Calculated properties

olivine cobalt orthosilicate
functional: r2SCANh
computed E$_{g}$: 2.98 eV

NaI in Fm-3m, on the r2SCAN+rVV10 structure
functional: r2SCAN+rVV10 with independent particles and r2SCAN+rVV10's gap
ε$_{∞}$: 3.52
measured: electronic permittivity 2.93 (square of refractive index)

trichromium silicide in Pm-3n
functional: DFT (LDA)
formation energy from the elements: -0.41 eV atom⁻¹
measured: formation enthalpy -33 kcal/mol (298 K)

I$_{3}$KO$_{13}$V$_{2}$ in Ima2
functional: DFT (r2SCAN)
atomic volume: 15.1 A^3/atom
measured: volume 15.30 Å³/atom (293 K, diffraction)

B20 AlPt in P2$_{1}$3
functional: HSE06, corrected for spin-orbit coupling
formation energy from the elements: -1.19 eV atom⁻¹
measured: formation enthalpy -47.95 kcal/mol (298 K)

hexagonal Pd2Ge in P-62m
functional: SCAN
atomic volume: 14.8 A^3/atom

bismuth thiophosphate in Ibca
functional: BLYP
atomic volume: 28.9 A^3/atom
measured: volume 24.13 Å³/atom (diffraction)

cesium hydroxide in Cmc2$_{1}$
functional: AM05
lattice parameter a: 4.371 Å
unit-cell parameter b: 11.342 Å
c lattice constant: 4.480 Å

sillenite Bi$_{12}$O$_{20}$Ti
functional: PBE+D3
lattice parameter a: 10.196 Å
measured: a = 10.172 Å (polycrystal, 295 K, X-ray diffraction)

CdI2-type cobalt iodide
functional: BEEF-vdW
lattice parameter a: 4.096 Å
c lattice constant: 7.008 Å
measured: a = 3.96, c = 6.65 Å (CdI2 type)

LiF in Fm-3m
functional: r2SCAN+rVV10
atomic volume: 7.8 A^3/atom
measured: volume 8.17 Å³/atom (diffraction)

orthorhombic calcium chloride in Pnnm
functional: revPBE+D3
atomic volume: 27.3 A^3/atom
measured: volume 28.09 Å³/atom (diffraction)